Computed values

According to DFT (r2SCAN), aluminium tetraoxycarbide (Al₄CO₄) (Cmc2₁, No. 36) has a phonon frequency ω of the mode with the highest Raman intensity of 184 cm-1, a percentage share of the strongest Raman line in the spectrum's area of 16, a Raman efficiency of the strongest peak of 12 ×10⁻⁹ per cm per sr, a Raman scattering efficiency integrated over the whole spectrum of 79 ×10⁻⁹ per cm per sr and a Tr(ε∞)/3 of 3.14.
According to DFT (r2SCAN), Cu₂GaAlO₄ (P3̄m1, No. 164) has a phonon frequency ω of the mode with the highest Raman intensity of 791 cm-1, a percentage share of the strongest Raman line in the spectrum's area of 49, a Raman efficiency of the strongest peak of 53 ×10⁻⁹ per cm per sr, a Raman scattering efficiency integrated over the whole spectrum of 110 ×10⁻⁹ per cm per sr and a Tr(ε∞)/3 of 5.35.
According to r2SCAN+rVV10 and r2SCAN, Hg₂GeSe₄ (I4̄, No. 82) has a phonon frequency ω of the mode with the highest Raman intensity of 136 cm-1, a percentage share of the strongest Raman line in the spectrum's area of 37, a Raman efficiency of the strongest peak of 13000 ×10⁻⁹ per cm per sr, a Raman scattering efficiency integrated over the whole spectrum of 36000 ×10⁻⁹ per cm per sr and a Tr(ε∞)/3 of 9.42.
At the DFT (r2SCAN) level, Ba₃La₄O₉ (R3, No. 146) shows a phonon frequency ω of the mode with the highest Raman intensity of 287 cm-1, a percentage share of the strongest Raman line in the spectrum's area of 20, a Raman efficiency of the strongest peak of 100 ×10⁻⁹ per cm per sr, a Raman scattering efficiency integrated over the whole spectrum of 510 ×10⁻⁹ per cm per sr and a Tr(ε∞)/3 of 3.96.
According to DFT (r2SCAN), Sr2Sc2O5 (C2/m) has a phonon frequency ω of the mode with the highest Raman intensity of 605 cm-1, a percentage share of the strongest Raman line in the spectrum's area of 25, a Raman efficiency of the strongest peak of 98 ×10⁻⁹ per cm per sr, a Raman scattering efficiency integrated over the whole spectrum of 390 ×10⁻⁹ per cm per sr and a Tr(ε∞)/3 of 3.73.
According to DFT (r2SCAN), Ca2ScGaS5 (Cmc21) has a phonon frequency ω of the mode with the highest Raman intensity of 331 cm-1, a percentage share of the strongest Raman line in the spectrum's area of 20, a Raman efficiency of the strongest peak of 470 ×10⁻⁹ per cm per sr, a Raman scattering efficiency integrated over the whole spectrum of 2300 ×10⁻⁹ per cm per sr and a Tr(ε∞)/3 of 5.76.
At the DFT (r2SCAN) level, calcite-type ScBO3 (R-3c) shows a phonon frequency ω of the mode with the highest Raman intensity of 392 cm-1, a percentage share of the strongest Raman line in the spectrum's area of 46, a Raman efficiency of the strongest peak of 97 ×10⁻⁹ per cm per sr, a Raman scattering efficiency integrated over the whole spectrum of 210 ×10⁻⁹ per cm per sr and a Tr(ε∞)/3 of 3.63.
According to DFT (r2SCAN), Sm₃WO₆(BO₃) (P6₃, No. 173) has a phonon frequency ω of the mode with the highest Raman intensity of 832 cm-1, a percentage share of the strongest Raman line in the spectrum's area of 21, a Raman efficiency of the strongest peak of 110 ×10⁻⁹ per cm per sr, a Raman scattering efficiency integrated over the whole spectrum of 540 ×10⁻⁹ per cm per sr and a Tr(ε∞)/3 of 4.15.
At the DFT (r2SCAN) level, SrSi₂O₅ (Cmce, No. 64) shows a phonon frequency ω of the mode with the highest Raman intensity of 873 cm-1, a percentage share of the strongest Raman line in the spectrum's area of 14, a Raman efficiency of the strongest peak of 14 ×10⁻⁹ per cm per sr, a Raman scattering efficiency integrated over the whole spectrum of 97 ×10⁻⁹ per cm per sr and a Tr(ε∞)/3 of 3.19.
At the DFT (r2SCAN) level, BaZnPF (P4/nmm, No. 129) shows a phonon frequency ω of the mode with the highest Raman intensity of 211 cm-1, a percentage share of the strongest Raman line in the spectrum's area of 26, a Raman efficiency of the strongest peak of 270 ×10⁻⁹ per cm per sr, a Raman scattering efficiency integrated over the whole spectrum of 1100 ×10⁻⁹ per cm per sr and a Tr(ε∞)/3 of 6.39.
At the DFT (r2SCAN) level, Ca₂YSbO₆ (Pc, No. 7) shows a phonon frequency ω of the mode with the highest Raman intensity of 687 cm-1, a percentage share of the strongest Raman line in the spectrum's area of 36, a Raman efficiency of the strongest peak of 97 ×10⁻⁹ per cm per sr, a Raman scattering efficiency integrated over the whole spectrum of 270 ×10⁻⁹ per cm per sr and a Tr(ε∞)/3 of 3.68.
According to DFT (r2SCAN), Cu₂MgSiSeS₃ (Cm, No. 8) has a phonon frequency ω of the mode with the highest Raman intensity of 274 cm-1, a percentage share of the strongest Raman line in the spectrum's area of 18, a Raman efficiency of the strongest peak of 780 ×10⁻⁹ per cm per sr, a Raman scattering efficiency integrated over the whole spectrum of 4200 ×10⁻⁹ per cm per sr and a Tr(ε∞)/3 of 6.32.
According to r2SCAN+rVV10 and r2SCAN, SnSiSe₄ (P4̄2c, No. 112) has a phonon frequency ω of the mode with the highest Raman intensity of 194 cm-1, a percentage share of the strongest Raman line in the spectrum's area of 58, a Raman efficiency of the strongest peak of 15000 ×10⁻⁹ per cm per sr, a Raman scattering efficiency integrated over the whole spectrum of 26000 ×10⁻⁹ per cm per sr and a Tr(ε∞)/3 of 6.91.
At the r2SCAN+rVV10 and r2SCAN level, Cd₃BeSe₄ (P4̄3m, No. 215) shows a phonon frequency ω of the mode with the highest Raman intensity of 69 cm-1, a percentage share of the strongest Raman line in the spectrum's area of 67, a Raman efficiency of the strongest peak of 1800 ×10⁻⁹ per cm per sr, a Raman scattering efficiency integrated over the whole spectrum of 2700 ×10⁻⁹ per cm per sr and a Tr(ε∞)/3 of 6.31.
At the DFT (r2SCAN) level, Ca₆GeO₈ (Fm3̄m, No. 225) shows a phonon frequency ω of the mode with the highest Raman intensity of 535 cm-1, a percentage share of the strongest Raman line in the spectrum's area of 62, a Raman efficiency of the strongest peak of 31 ×10⁻⁹ per cm per sr, a Raman scattering efficiency integrated over the whole spectrum of 50 ×10⁻⁹ per cm per sr and a Tr(ε∞)/3 of 3.37.
At the r2SCAN+rVV10 and r2SCAN level, MgCdSeS (R3m) shows a phonon frequency ω of the mode with the highest Raman intensity of 55 cm-1, a percentage share of the strongest Raman line in the spectrum's area of 70, a Raman efficiency of the strongest peak of 430 ×10⁻⁹ per cm per sr, a Raman scattering efficiency integrated over the whole spectrum of 610 ×10⁻⁹ per cm per sr and a Tr(ε∞)/3 of 4.93.
According to DFT (r2SCAN), Tl2MoO4 (C2) has a phonon frequency ω of the mode with the highest Raman intensity of 896 cm-1, a percentage share of the strongest Raman line in the spectrum's area of 35, a Raman efficiency of the strongest peak of 520 ×10⁻⁹ per cm per sr, a Raman scattering efficiency integrated over the whole spectrum of 1500 ×10⁻⁹ per cm per sr and a Tr(ε∞)/3 of 4.26.
At the DFT (r2SCAN) level, wurtz-stannite Ag₂CdSiS₄ shows a phonon frequency ω of the mode with the highest Raman intensity of 393 cm-1, a percentage share of the strongest Raman line in the spectrum's area of 22, a Raman efficiency of the strongest peak of 500 ×10⁻⁹ per cm per sr, a Raman scattering efficiency integrated over the whole spectrum of 2300 ×10⁻⁹ per cm per sr and a Tr(ε∞)/3 of 5.77.
According to DFT (r2SCAN), LaBiAl₂O₆ (Imm2, No. 44) has a phonon frequency ω of the mode with the highest Raman intensity of 118 cm-1, a percentage share of the strongest Raman line in the spectrum's area of 25, a Raman efficiency of the strongest peak of 410 ×10⁻⁹ per cm per sr, a Raman scattering efficiency integrated over the whole spectrum of 1700 ×10⁻⁹ per cm per sr and a Tr(ε∞)/3 of 4.96.
At the r2SCAN+rVV10 and r2SCAN level, 2H-MoS2 (P63/mmc) shows a phonon frequency ω of the mode with the highest Raman intensity of 384 cm-1, a percentage share of the strongest Raman line in the spectrum's area of 54, a Raman efficiency of the strongest peak of 2300 ×10⁻⁹ per cm per sr, a Raman scattering efficiency integrated over the whole spectrum of 4400 ×10⁻⁹ per cm per sr and a Tr(ε∞)/3 of 11.72. As measured, it has an electronic permittivity of 6.2 (single crystal, along c, oscillator fit to polarized infrared reflectance).
At the DFT (r2SCAN) level, Zn3CrN4 (Pmn21) shows a phonon frequency ω of the mode with the highest Raman intensity of 840 cm-1, a percentage share of the strongest Raman line in the spectrum's area of 57, a Raman efficiency of the strongest peak of 5200 ×10⁻⁹ per cm per sr, a Raman scattering efficiency integrated over the whole spectrum of 9100 ×10⁻⁹ per cm per sr and a Tr(ε∞)/3 of 8.75.
According to DFT (r2SCAN), Heusler Ni₂MnIn has a phonon frequency ω of the mode with the highest Raman intensity of 163 cm-1.
According to DFT (r2SCAN), NaH₂PO₄·H₂O (Pna2₁, No. 33) has a phonon frequency ω of the mode with the highest Raman intensity of 3563 cm-1, a percentage share of the strongest Raman line in the spectrum's area of 16, a Raman efficiency of the strongest peak of 34 ×10⁻⁹ per cm per sr, a Raman scattering efficiency integrated over the whole spectrum of 210 ×10⁻⁹ per cm per sr and a Tr(ε∞)/3 of 2.20.
According to r2SCAN+rVV10 and r2SCAN, silver(I) cyanide (AgCN) (R3m, No. 160) has a phonon frequency ω of the mode with the highest Raman intensity of 2211 cm-1, a percentage share of the strongest Raman line in the spectrum's area of 75, a Raman efficiency of the strongest peak of 850 ×10⁻⁹ per cm per sr, a Raman scattering efficiency integrated over the whole spectrum of 1100 ×10⁻⁹ per cm per sr and a Tr(ε∞)/3 of 3.61.
According to DFT (r2SCAN), MgZnTi₂O₆ (R3, No. 146) has a phonon frequency ω of the mode with the highest Raman intensity of 710 cm-1, a percentage share of the strongest Raman line in the spectrum's area of 37, a Raman efficiency of the strongest peak of 560 ×10⁻⁹ per cm per sr, a Raman scattering efficiency integrated over the whole spectrum of 1500 ×10⁻⁹ per cm per sr and a Tr(ε∞)/3 of 4.86.
According to DFT (r2SCAN), Cu2S (P43212) has a phonon frequency ω of the mode with the highest Raman intensity of 313 cm-1, a percentage share of the strongest Raman line in the spectrum's area of 32, a Raman efficiency of the strongest peak of 5500 ×10⁻⁹ per cm per sr, a Raman scattering efficiency integrated over the whole spectrum of 17000 ×10⁻⁹ per cm per sr and a Tr(ε∞)/3 of 11.66.
According to DFT (r2SCAN), Zn₃Al₂SeS₅ (R3, No. 146) has a phonon frequency ω of the mode with the highest Raman intensity of 165 cm-1, a percentage share of the strongest Raman line in the spectrum's area of 24, a Raman efficiency of the strongest peak of 170 ×10⁻⁹ per cm per sr, a Raman scattering efficiency integrated over the whole spectrum of 730 ×10⁻⁹ per cm per sr and a Tr(ε∞)/3 of 5.07.
According to DFT (r2SCAN), Bi12SnO20 (I23) has a phonon frequency ω of the mode with the highest Raman intensity of 317 cm-1, a percentage share of the strongest Raman line in the spectrum's area of 25, a Raman efficiency of the strongest peak of 860 ×10⁻⁹ per cm per sr, a Raman scattering efficiency integrated over the whole spectrum of 3500 ×10⁻⁹ per cm per sr and a Tr(ε∞)/3 of 5.72.
At the r2SCAN+rVV10 and r2SCAN level, Bi4GeTe7 (P-3m1) shows a phonon frequency ω of the mode with the highest Raman intensity of 109 cm-1, a percentage share of the strongest Raman line in the spectrum's area of 40, a Raman efficiency of the strongest peak of 470000 ×10⁻⁹ per cm per sr, a Raman scattering efficiency integrated over the whole spectrum of 1.2e+06 ×10⁻⁹ per cm per sr and a Tr(ε∞)/3 of 27.22.
At the DFT (r2SCAN) level, InGa₂F₉ (P321, No. 150) shows a phonon frequency ω of the mode with the highest Raman intensity of 221 cm-1, a percentage share of the strongest Raman line in the spectrum's area of 88, a Raman efficiency of the strongest peak of 52 ×10⁻⁹ per cm per sr, a Raman scattering efficiency integrated over the whole spectrum of 60 ×10⁻⁹ per cm per sr and a Tr(ε∞)/3 of 2.23.
At the DFT (r2SCAN) level, ScAlN₂ (Pmc2₁, No. 26) shows a phonon frequency ω of the mode with the highest Raman intensity of 581 cm-1, a percentage share of the strongest Raman line in the spectrum's area of 26, a Raman efficiency of the strongest peak of 120 ×10⁻⁹ per cm per sr, a Raman scattering efficiency integrated over the whole spectrum of 460 ×10⁻⁹ per cm per sr and a Tr(ε∞)/3 of 5.37.
According to DFT (r2SCAN), Hf₃ZrO₈ (P1̄, No. 2) has a phonon frequency ω of the mode with the highest Raman intensity of 654 cm-1, a percentage share of the strongest Raman line in the spectrum's area of 10, a Raman efficiency of the strongest peak of 59 ×10⁻⁹ per cm per sr, a Raman scattering efficiency integrated over the whole spectrum of 570 ×10⁻⁹ per cm per sr and a Tr(ε∞)/3 of 4.62.